DFT results

Q: What does PBEsol on HSE06 bands + spin-orbit coupling give for Ca3STe2 in I4/mmm?
A: The electron mobility at 300 K (mean over directions) is 62.15 cm²/(V s), the electron mobility at 300 K (in the basal plane) is 71.29 cm²/(V s), the electron mobility at 300 K (along c) is 43.88 cm²/(V s), the hole mobility at 300 K (mean over directions) is 65.44 cm²/(V s), the hole mobility at 300 K (in the basal plane) is 78.90 cm²/(V s) and the hole mobility at 300 K (along c) is 38.54 cm²/(V s).

Q: What does PBEsol on HSE06 bands + spin-orbit coupling give for Al2Te3 in P3m1?
A: The electron mobility at 300 K (mean over directions) is 186.2 cm²/(V s), the electron mobility at 300 K (in the basal plane) is 198.8 cm²/(V s), the electron mobility at 300 K (along c) is 160.8 cm²/(V s), the hole mobility at 300 K (mean over directions) is 24.82 cm²/(V s), the hole mobility at 300 K (in the basal plane) is 33.83 cm²/(V s) and the hole mobility at 300 K (along c) is 6.798 cm²/(V s).

Q: What does PBEsol on HSE06 bands + spin-orbit coupling give for ordered Al0.5Ga0.5N in Pmn21?
A: The electron mobility at 300 K (mean over directions) is 915.2 cm²/(V s) and the hole mobility at 300 K (mean over directions) is 61.91 cm²/(V s).
Measurements on Al0.5Ga0.5N (alloy, P63mc) find an electron mobility of 33.6 cm²/(V s) (film, doped, 1.4e+18 carriers per cm³, 295 K, Hall mobility, van der Pauw Hall effect). Measurements on Al0.5Ga0.5N (alloy, wurtzite, P63mc) find a hole mobility of 2.7 cm²/(V s) (film, 2.2e+17 carriers per cm³, p-type, Mg-doped, on AlN/sapphire template).

Q: What does PBEsol on HSE06 bands + spin-orbit coupling give for HAlS2 in R3m?
A: The electron mobility at 300 K (mean over directions) is 54.71 cm²/(V s), the electron mobility at 300 K (in the basal plane) is 66.59 cm²/(V s) and the electron mobility at 300 K (along c) is 30.95 cm²/(V s).

Task: estimate the PBEsol on HSE06 bands + spin-orbit coupling result for ordered W0.5Mo0.5S1.5Se0.5 in P3m1.
Answer: electron mobility at 300 K (mean over directions) 234.1 cm²/(V s), electron mobility at 300 K (in the basal plane) 351.1 cm²/(V s), electron mobility at 300 K (along c) 0.053 cm²/(V s), hole mobility at 300 K (mean over directions) 334.4 cm²/(V s), hole mobility at 300 K (in the basal plane) 405.2 cm²/(V s) and hole mobility at 300 K (along c) 192.8 cm²/(V s)

Task: estimate the PBEsol on HSE06 bands + spin-orbit coupling result for NaSbTe2 in R3m.
Answer: electron mobility at 300 K (mean over directions) 274.9 cm²/(V s), electron mobility at 300 K (in the basal plane) 371.1 cm²/(V s), electron mobility at 300 K (along c) 82.49 cm²/(V s), hole mobility at 300 K (mean over directions) 31.98 cm²/(V s), hole mobility at 300 K (in the basal plane) 35.45 cm²/(V s) and hole mobility at 300 K (along c) 25.05 cm²/(V s)

Task: estimate the PBEsol on HSE06 bands + spin-orbit coupling result for CdI2-type HfSe2 (at 3 GPa).
Answer: electron mobility at 300 K (mean over directions) 53.51 cm²/(V s), electron mobility at 300 K (in the basal plane) 64.33 cm²/(V s), electron mobility at 300 K (along c) 31.88 cm²/(V s), hole mobility at 300 K (mean over directions) 105.3 cm²/(V s), hole mobility at 300 K (in the basal plane) 69.22 cm²/(V s) and hole mobility at 300 K (along c) 177.5 cm²/(V s)
When HfSe2 (P-3m1) is measured, the electron mobility is 1.589 cm²/(V s) (single crystal, Hall mobility, n-type, iodine-transported crystal, Hall effect).

Q: What does PBEsol on HSE06 bands + spin-orbit coupling give for ordered Ga0.5Al0.5BN2 in R3m (at 5 GPa)?
A: The electron mobility at 300 K (mean over directions) is 242.9 cm²/(V s), the electron mobility at 300 K (in the basal plane) is 210.4 cm²/(V s), the electron mobility at 300 K (along c) is 307.9 cm²/(V s), the hole mobility at 300 K (mean over directions) is 30.78 cm²/(V s), the hole mobility at 300 K (in the basal plane) is 45.08 cm²/(V s) and the hole mobility at 300 K (along c) is 2.173 cm²/(V s).

Q: What does PBEsol on HSE06 bands + spin-orbit coupling give for inverse perovskite Sr3NSb (-3% biaxial strain parallel to (001))?
A: The electron mobility at 300 K (mean over directions) is 158.2 cm²/(V s), the electron mobility at 300 K (in the strained plane, on average) is 103.3 cm²/(V s), the electron mobility at 300 K (normal to the strained plane) is 267.9 cm²/(V s), the hole mobility at 300 K (mean over directions) is 154.6 cm²/(V s), the hole mobility at 300 K (in the strained plane, on average) is 179.2 cm²/(V s) and the hole mobility at 300 K (normal to the strained plane) is 105.3 cm²/(V s).

Task: estimate the PBEsol on HSE06 bands + spin-orbit coupling result for ordered Sc0.5In0.25Al0.25N in P2/m.
Answer: electron mobility at 300 K (mean over directions) 154.6 cm²/(V s), electron mobility at 300 K (along the stress) 105.4 cm²/(V s) and electron mobility at 300 K (across the stress, on average) 179.2 cm²/(V s)

Task: estimate the PBEsol on HSE06 bands + spin-orbit coupling result for GaAl2BN4 in I-4 (at 6 GPa).
Answer: electron mobility at 300 K (mean over directions) 571.9 cm²/(V s), electron mobility at 300 K (in the basal plane) 641.9 cm²/(V s), electron mobility at 300 K (along c) 432.0 cm²/(V s), hole mobility at 300 K (mean over directions) 81.34 cm²/(V s) and hole mobility at 300 K (in the basal plane) 81.51 cm²/(V s)

Task: estimate the PBEsol on HSE06 bands + spin-orbit coupling result for MgGeSe2 in R-3m.
Answer: electron mobility at 300 K (mean over directions) 133.6 cm²/(V s), electron mobility at 300 K (in the basal plane) 128.8 cm²/(V s), electron mobility at 300 K (along c) 143.2 cm²/(V s), hole mobility at 300 K (mean over directions) 42.57 cm²/(V s), hole mobility at 300 K (in the basal plane) 33.12 cm²/(V s) and hole mobility at 300 K (along c) 61.46 cm²/(V s)

Q: What does PBEsol on HSE06 bands + spin-orbit coupling give for Cd2SeTe in P-4m2 (-0.75% uniaxial strain along [001])?
A: The electron mobility at 300 K (mean over directions) is 963.9 cm²/(V s), the electron mobility at 300 K (along the stress) is 985.6 cm²/(V s), the electron mobility at 300 K (across the stress, on average) is 953.1 cm²/(V s), the hole mobility at 300 K (mean over directions) is 73.06 cm²/(V s), the hole mobility at 300 K (along the stress) is 56.55 cm²/(V s) and the hole mobility at 300 K (across the stress, on average) is 81.32 cm²/(V s).

Q: What does PBEsol on HSE06 bands + spin-orbit coupling give for LiScIrP in F-43m?
A: The electron mobility at 300 K (mean over directions) is 449.2 cm²/(V s) and the hole mobility at 300 K (mean over directions) is 112.6 cm²/(V s).

Q: What does PBEsol on HSE06 bands + spin-orbit coupling give for h-MgO in P63/mmc (-1.5% biaxial strain parallel to (11-20))?
A: The electron mobility at 300 K (mean over directions) is 316.2 cm²/(V s), the electron mobility at 300 K (in the strained plane, on average) is 309.2 cm²/(V s) and the electron mobility at 300 K (normal to the strained plane) is 330.2 cm²/(V s).
Experimentally, unstrained MgO (rocksalt, Fm-3m) has an electron mobility of 10 cm²/(V s) (300 K, Hall mobility).

Task: estimate the PBEsol on HSE06 bands + spin-orbit coupling result for gamma-InSe in R3m (+1.2% biaxial strain in the (0001) plane).
Answer: electron mobility at 300 K (mean over directions) 1118 cm²/(V s), electron mobility at 300 K (in the strained plane, on average) 917.0 cm²/(V s), electron mobility at 300 K (normal to the strained plane) 1520 cm²/(V s), hole mobility at 300 K (mean over directions) 158.8 cm²/(V s), hole mobility at 300 K (in the strained plane, on average) 53.67 cm²/(V s) and hole mobility at 300 K (normal to the strained plane) 369.2 cm²/(V s)
In the lab, InSe (R3m) shows an electron mobility of 1390 cm²/(V s) (3.2e+14 carriers per cm³, in the basal plane, 295 K, Hall mobility, Hall effect). In the lab, unstrained InSe (phase not stated) shows a hole mobility of 5 cm²/(V s).

Q: What does PBEsol on HSE06 bands + spin-orbit coupling give for Al4NP3 in P-4m2?
A: The electron mobility at 300 K (mean over directions) is 755.4 cm²/(V s), the electron mobility at 300 K (in the basal plane) is 726.9 cm²/(V s), the electron mobility at 300 K (along c) is 812.3 cm²/(V s), the hole mobility at 300 K (mean over directions) is 105.2 cm²/(V s), the hole mobility at 300 K (in the basal plane) is 124.0 cm²/(V s) and the hole mobility at 300 K (along c) is 67.50 cm²/(V s).

Task: estimate the PBEsol on HSE06 bands + spin-orbit coupling result for Al2BP2As in P3m1 (-0.5% biaxial strain in the (0001) plane).
Answer: electron mobility at 300 K (mean over directions) 478.7 cm²/(V s), electron mobility at 300 K (in the strained plane, on average) 417.3 cm²/(V s), electron mobility at 300 K (normal to the strained plane) 601.4 cm²/(V s), hole mobility at 300 K (mean over directions) 287.6 cm²/(V s), hole mobility at 300 K (in the strained plane, on average) 400.4 cm²/(V s) and hole mobility at 300 K (normal to the strained plane) 61.91 cm²/(V s)

Task: estimate the PBEsol on HSE06 bands + spin-orbit coupling result for wurtsalt ZnZrN2 in P3m1 (+3% biaxial strain in the (0001) plane).
Answer: electron mobility at 300 K (mean over directions) 23.89 cm²/(V s), electron mobility at 300 K (in the strained plane, on average) 30.31 cm²/(V s), electron mobility at 300 K (normal to the strained plane) 11.04 cm²/(V s), hole mobility at 300 K (mean over directions) 80.62 cm²/(V s), hole mobility at 300 K (in the strained plane, on average) 102.4 cm²/(V s) and hole mobility at 300 K (normal to the strained plane) 37.10 cm²/(V s)

Q: What does PBEsol on HSE06 bands + spin-orbit coupling give for wurtzite ZnSe (+1% uniaxial strain parallel to [1-100])?
A: The electron mobility at 300 K (mean over directions) is 726.3 cm²/(V s), the electron mobility at 300 K (along the stress) is 715.0 cm²/(V s), the electron mobility at 300 K (across the stress, on average) is 731.9 cm²/(V s), the hole mobility at 300 K (mean over directions) is 63.90 cm²/(V s), the hole mobility at 300 K (along the stress) is 51.26 cm²/(V s) and the hole mobility at 300 K (across the stress, on average) is 70.23 cm²/(V s).
When unstrained ZnSe (F-43m) is measured, the electron mobility is 600 cm²/(V s) (295 K). When unstrained ZnSe (zincblende, F-43m) is measured, the hole mobility is 28 cm²/(V s) (300 K, intrinsic).

Task: estimate the PBEsol on HSE06 bands + spin-orbit coupling result for Al2BPAs2 in P3m1.
Answer: electron mobility at 300 K (mean over directions) 704.8 cm²/(V s), electron mobility at 300 K (in the basal plane) 942.6 cm²/(V s), electron mobility at 300 K (along c) 229.1 cm²/(V s), electron mobility at 300 K (in the strained plane, on average) 942.6 cm²/(V s), electron mobility at 300 K (normal to the strained plane) 229.1 cm²/(V s) and hole mobility at 300 K (mean over directions) 371.6 cm²/(V s)

Q: What does PBEsol on HSE06 bands + spin-orbit coupling give for Sc2Se3 in R-3m?
A: The electron mobility at 300 K (mean over directions) is 43.95 cm²/(V s), the electron mobility at 300 K (in the basal plane) is 47.44 cm²/(V s), the electron mobility at 300 K (along c) is 36.98 cm²/(V s), the hole mobility at 300 K (mean over directions) is 34.96 cm²/(V s), the hole mobility at 300 K (in the basal plane) is 17.30 cm²/(V s) and the hole mobility at 300 K (along c) is 70.29 cm²/(V s).

Task: estimate the PBEsol on HSE06 bands + spin-orbit coupling result for ordered Ga0.5Al0.5As in P3m1 (+0.5% biaxial strain parallel to (0001)).
Answer: electron mobility at 300 K (mean over directions) 3718 cm²/(V s), electron mobility at 300 K (in the strained plane, on average) 4295 cm²/(V s), electron mobility at 300 K (normal to the strained plane) 2565 cm²/(V s), hole mobility at 300 K (mean over directions) 349.6 cm²/(V s) and hole mobility at 300 K (in the strained plane, on average) 434.8 cm²/(V s)

Q: What does PBEsol on HSE06 bands + spin-orbit coupling give for ScIn2N3 in P3m1 (+1% biaxial strain parallel to (0001))?
A: The electron mobility at 300 K (mean over directions) is 1301 cm²/(V s), the electron mobility at 300 K (in the strained plane, on average) is 1458 cm²/(V s), the electron mobility at 300 K (normal to the strained plane) is 987.2 cm²/(V s), the hole mobility at 300 K (mean over directions) is 34.25 cm²/(V s), the hole mobility at 300 K (in the strained plane, on average) is 49.51 cm²/(V s) and the hole mobility at 300 K (normal to the strained plane) is 3.748 cm²/(V s).